{"compound": "C₂₇H₂₂N₂O", "space_group": "P1̄", "method": "HSE06+D3(BJ)", "average electron effective mass [m₀]": 2.53}
{"compound": "B₄NP₂As", "space_group": "Pmm2", "method": "mBEEF", "average electron effective mass [m₀]": 0.33}
{"compound": "chalcopyrite CuAlS₂", "system": "+0.5% biaxial strain in the (001) plane", "method": "PBEsol", "average electron effective mass [m₀]": 0.20, "measured": "unstrained CuAlS2 (I-42d): electron mass 0.12 m_e (single crystal, exciton reflectivity analysis)"}
{"compound": "C₅FeO₅", "space_group": "C2/c", "system": "at 3 GPa", "method": "rVV10", "average electron effective mass [m₀]": 4.42}
{"compound": "ordered Mg₀.₅Zn₀.₅Se", "space_group": "R3m", "system": "+1.6% biaxial strain in the (10-10) plane", "method": "HSE06", "average electron effective mass [m₀]": 0.16}
{"compound": "Li₁₀Zn₄O₉", "space_group": "P4₂/nmc", "method": "PBEsol", "average electron effective mass [m₀]": 0.50}
{"compound": "NaLi2LaBi2", "space_group": "P-3m1", "method": "r2SCAN", "average electron effective mass [m₀]": 0.43}
{"compound": "bismuthinite (Bi2S3)", "space_group": "Pnma", "method": "r2SCAN+D3(BJ)", "average electron effective mass [m₀]": 0.49, "measured": "electron mass 0.76 m_e (polycrystal, 3.4e+19 carriers per cm³, 295 K)"}